With PW91, we obtain for CaPd2Si2 (I4/mmm, #139) (at the lattice parameters of EuPd2Si2) a DOS within ~0.2 eV of EF of 0.520 states/eV per atom.

Calculations on FePtB2 (Amm2, #38) with r²SCAN yield a DOS within ~0.2 eV of EF of 0.310 states/eV per atom, a mean carrier speed at the Fermi energy of 4.002 10⁵ m/s, a spin polarization near the Fermi level of -25.67 % and a maximum spin magnetic moment on a single atom of 1.854 μ_B.

Calculations on Pb2FeNbO6 (P4/mmm, #123) (uniaxial strain ε = -0.8% along [001]) with LDA yield a DOS within ~0.2 eV of EF of 0.337 states/eV per atom, a spin polarization near the Fermi level of -48.98 % and a maximum spin magnetic moment on a single atom of 2.699 μ_B. Measurements on unstrained PbFe0.5Nb0.5O3 (alloy, rhombohedral perovskite, R3) find an ordered moment of 0.8 μB (polycrystal, for Fe, 77 K, neutron diffraction).

With PBEsol, we obtain for Fe3GaN (Pm-3m, #221) a DOS within ~0.2 eV of EF of 1.077 states/eV per atom, a ν (Hill average) of 0.268, a polycrystalline P-wave velocity of 7.581 km s⁻¹, an aggregate shear-wave velocity VS of 4.266 km s⁻¹ and a Debye temperature derived from elastic moduli of 656.1 K.

Calculations on Nb6BiSb (Pm-3, #200) with r²SCAN yield a DOS within ~0.2 eV of EF of 0.415 states/eV per atom.

Calculations on GeVCSn (P3m1, #156) (at the lattice parameters of GeSiCSn) with PBEsol yield a DOS within ~0.2 eV of EF of 0.697 states/eV per atom, a spin polarization near the Fermi level of 31.66 % and a maximum spin magnetic moment on a single atom of 0.675 μ_B.

Calculations on Pt3Pd (Cmmm, #65) (+1% strain along [100], no Poisson relaxation) with AM05 yield a DOS within ~0.2 eV of EF of 1.839 states/eV per atom.

Calculations on Ge2SbGaTe5 (P3m1) with LDA+SOC yield a DOS within ~0.2 eV of EF of 0.332 states/eV per atom.

Calculations on LiPd2Cu (Fm-3m) (on the lattice of LiPd2Ge) with PW91+SOC (remark: doubtful) yield a DOS within ~0.2 eV of EF of 0.419 states/eV per atom.

With PBEsol, we obtain for Co2InBi (P2_1, #4) (external pressure of 4 GPa) (remark: doubtful) a DOS within ~0.2 eV of EF of 0.696 states/eV per atom.

With LDA, we obtain for CuAl2-type Ta2Ni a DOS within ~0.2 eV of EF of 1.015 states/eV per atom.

Calculations on CsKCrF6 (F-43m, #216) (at the lattice parameters of CsKMoF6) with PW91 yield a DOS within ~0.2 eV of EF of 0.834 states/eV per atom, a spin polarization near the Fermi level of 100 % and a maximum spin magnetic moment on a single atom of 1.845 μ_B.

With PBE, we obtain for CoPd (P-6m2) a DOS within ~0.2 eV of EF of 1.059 states/eV per atom, a mean carrier speed at the Fermi energy of 3.266 10⁵ m/s, a spin polarization near the Fermi level of -74.55 % and a maximum spin magnetic moment on a single atom of 2.047 μ_B. In experiments on CoPd (alloy, Fm-3m), the ordered moment is 2 μB (for Co, neutron diffuse scattering).

Calculations on SrLiMnAs2 (I-4m2, #119) with PBEsol yield a DOS within ~0.2 eV of EF of 0.342 states/eV per atom, a spin polarization near the Fermi level of 14.58 % and a maximum spin magnetic moment on a single atom of 3.465 μ_B.

With PBEsol, we obtain for Cu2TlS2 (I4/mmm) a DOS within ~0.2 eV of EF of 0.528 states/eV per atom.

With RPBE+D3+SOC, we obtain for BaCuP (P6_3/mmc, #194) a DOS within ~0.2 eV of EF of 0.139 states/eV per atom.